Simulation summary

[HSE06 hybrid DFT] LuGaB2O5N (space group P1), middle pair: calculated width of the largest electronic gap close to EF = 2.793 eV, calculated energy of the lowest unoccupied state relative to the highest occupied state = 2.723 eV, net μ_spin per cell = 2 Bohr magnetons, maximum local spin moment = 0.512 Bohr magnetons, pair interaction energy (negative = attractive) = 0.031 eV
[r2SCAN meta-GGA] alpha-rhombohedral B: calculated width of the largest electronic gap close to EF = 1.598 eV, calculated energy of the lowest unoccupied state relative to the highest occupied state = 1.598 eV [lab value: B (phase not stated): band gap = 1.55 eV (298 K)]
[HSE06 hybrid DFT] Ba2ZnUO6 (space group Fm-3m): calculated width of the largest electronic gap close to EF = 3.617 eV, calculated energy of the lowest unoccupied state relative to the highest occupied state = 3.617 eV
[r2SCAN meta-GGA] Cd₅MgSeTe₅ (space group Pm, no. 6), arsenic incorporated on the tellurium sublattice (site 1 of 5), 1 of 10 replaced: calculated width of the largest electronic gap close to EF = 1.134 eV, calculated energy of the lowest unoccupied state relative to the highest occupied state = 0.000 eV
[HSE06 hybrid DFT] Hg₅Mg₂Te₇ (space group Cm, no. 8), antimony incorporated on the mercury sublattice (site 1 of 5), 1 of 15 replaced: calculated width of the largest electronic gap close to EF = 0.332 eV, calculated energy of the lowest unoccupied state relative to the highest occupied state = 0.000 eV
[HSE06 hybrid DFT] alpha-Ga₂O₃ (space group R-3c, no. 167), bromine incorporated on the oxygen sublattice, 1 of 24 replaced: calculated width of the largest electronic gap close to EF = 3.598 eV, calculated energy of the lowest unoccupied state relative to the highest occupied state = 0.000 eV [lab value: undoped Ga2O3 (α, corundum, R-3c): band gap = 5.1 eV]
[HSE06 hybrid DFT] BeCd3Zn2Te6 (space group P1), neutral Cd-on-Te antisite (site 4 of 6), 24-atom cell: calculated width of the largest electronic gap close to EF = 0.449 eV, calculated energy of the lowest unoccupied state relative to the highest occupied state = 0.000 eV
[rVV10] 1T-HfSe₂: calculated width of the largest electronic gap close to EF = 0.424 eV, calculated energy of the lowest unoccupied state relative to the highest occupied state = 0.424 eV [lab value: band gap = 1.13 eV (CdI2 type, indirect, optical absorption)]
[HSE06 hybrid DFT] zincblende SZn (space group F-43m, no. 216), rhodium incorporated on the zinc sublattice, 3.7% Rh doping: calculated width of the largest electronic gap close to EF = 2.048 eV, calculated energy of the lowest unoccupied state relative to the highest occupied state = 2.048 eV, net μ_spin per cell = 3 Bohr magnetons, maximum local spin moment = 1.863 Bohr magnetons [lab value: undoped SZn (sphalerite, F-43m): band gap = 3.6 eV]
[r2SCAN meta-GGA] ordered MgZr₀.₅Ti₀.₅N₂ (space group P2/m, no. 10), phosphorus incorporated on the nitrogen sublattice (next to 3 Mg, 1 Ti and 2 Zr), 1 of 16 replaced: calculated width of the largest electronic gap close to EF = 0.907 eV, calculated energy of the lowest unoccupied state relative to the highest occupied state = 0.907 eV
[RS-DDH] Cl₆LiLuRb₂ (space group Fm-3m, no. 225), neutral lithium monovacancy, 40 atoms/cell: calculated width of the largest electronic gap close to EF = 7.053 eV, maximum local spin moment = 0.145 Bohr magnetons
[HSE06 hybrid DFT] ordered In₀.₅Al₀.₅BP₂ (space group Pmm2, no. 25), neutral indium on the aluminum site, 32 atoms/cell: calculated width of the largest electronic gap close to EF = 1.153 eV, calculated energy of the lowest unoccupied state relative to the highest occupied state = 1.153 eV
[HSE06 hybrid DFT] ordered ZnS₀.₅Se₀.₅ (space group Pmc2₁, no. 26), neutral selenium monovacancy (site 2 of 2), 32 atoms/cell: calculated width of the largest electronic gap close to EF = 2.425 eV, calculated energy of the lowest unoccupied state relative to the highest occupied state = 2.425 eV
[HSE06 hybrid DFT] MgCd5S4Te2 (space group Cm), Cu substituting for Cd (site 3 of 5), 1 in 15: calculated width of the largest electronic gap close to EF = 1.296 eV, calculated energy of the lowest unoccupied state relative to the highest occupied state = 0.000 eV
[HSE06 hybrid DFT] As₅Ga₄In₂P (space group P3m1, no. 156): calculated width of the largest electronic gap close to EF = 0.841 eV, calculated energy of the lowest unoccupied state relative to the highest occupied state = 0.841 eV
[r2SCAN meta-GGA] ordered Sn₀.₅Ge₀.₅Se₀.₅Te₀.₅ (space group P3m1, no. 156), neutral germanium on the tellurium site (site 2 of 3), 48 atoms/cell: calculated width of the largest electronic gap close to EF = 0.345 eV, calculated energy of the lowest unoccupied state relative to the highest occupied state = 0.000 eV
[DFT (PBEsol)] S₂Sn (space group I4₁/amd, no. 141), iridium incorporated on the tin sublattice, 1 of 8 replaced: calculated width of the largest electronic gap close to EF = 0.982 eV, calculated energy of the lowest unoccupied state relative to the highest occupied state = 0.000 eV [lab value: S2Sn (P-3m1): band gap = 2.28 eV (single crystal, p-type, halogen-free vapor transport, 5% excess sulfur)]
[HSE12s] Li4HF3 (space group Pm-3m), neutral F vacancy, 32-atom cell: calculated width of the largest electronic gap close to EF = 3.959 eV, calculated energy of the lowest unoccupied state relative to the highest occupied state = 1.974 eV, net μ_spin per cell = 1 Bohr magnetons, maximum local spin moment = 0.017 Bohr magnetons
[HSE06 hybrid DFT] Bi₂STe₂ (space group P-1, no. 2), neutral sulfur monovacancy, 30 atoms/cell: calculated width of the largest electronic gap close to EF = 0.637 eV, calculated energy of the lowest unoccupied state relative to the highest occupied state = 0.000 eV [lab value: undoped Bi2STe2 (R-3m): band gap = 0.22 eV (polycrystal, from the Seebeck coefficient against temperature)]
[HSE06 hybrid DFT] BaMgNa₂O₈P₂ (space group P-3, no. 147), antimony incorporated on the phosphorus sublattice, 12.5% Sb doping: calculated width of the largest electronic gap close to EF = 5.641 eV, calculated energy of the lowest unoccupied state relative to the highest occupied state = 5.641 eV
[r2SCAN meta-GGA] AsIn, rhenium incorporated on the indium sublattice, 6.25% Re doping: calculated width of the largest electronic gap close to EF = 0.387 eV, calculated energy of the lowest unoccupied state relative to the highest occupied state = 0.000 eV [lab value: undoped AsIn (cubic, F-43m): band gap = 0.36 eV (300 K)]
[rVV10] AgCN₄H₄ (space group P-1, no. 2), mercury incorporated on the silver sublattice, 1 of 4 replaced: calculated width of the largest electronic gap close to EF = 1.797 eV, calculated energy of the lowest unoccupied state relative to the highest occupied state = 0.000 eV
[r2SCAN meta-GGA] Cl₄Cs₂F₂Se (space group I4/mmm, no. 139), neutral native chlorine interstitial, 36 atoms/cell (remark: doubtful: the cell, or its vacuum, may be too small for this result): calculated width of the largest electronic gap close to EF = 1.089 eV
[r2SCAN meta-GGA] ordered Hg₀.₂₅Zn₀.₇₅S₀.₅Se₀.₅ (space group P3m1, no. 156), neutral selenium on the sulfur site (site 2 of 4), 48 atoms/cell: calculated width of the largest electronic gap close to EF = 0.618 eV, calculated energy of the lowest unoccupied state relative to the highest occupied state = 0.618 eV